WRu2Zn [Fm-3m], at 5 GPa / LAK / mean atomic volume: 14.2 Å³ per atom
In4Co [I4/mmm, #139] / WC / mean atomic volume: 21.5 Å³ per atom
NiAs-type NbS [P63/mmc] / PBEsol / mean atomic volume: 15.1 Å³ per atom [lab value: volume 15.42 Å³/atom (diffraction)]
CsAgPo [P4/nmm, #129], (001) plane strained biaxially by +3% / PBEsol+D3(BJ)-ATM+SOC / mean atomic volume: 35.0 Å³ per atom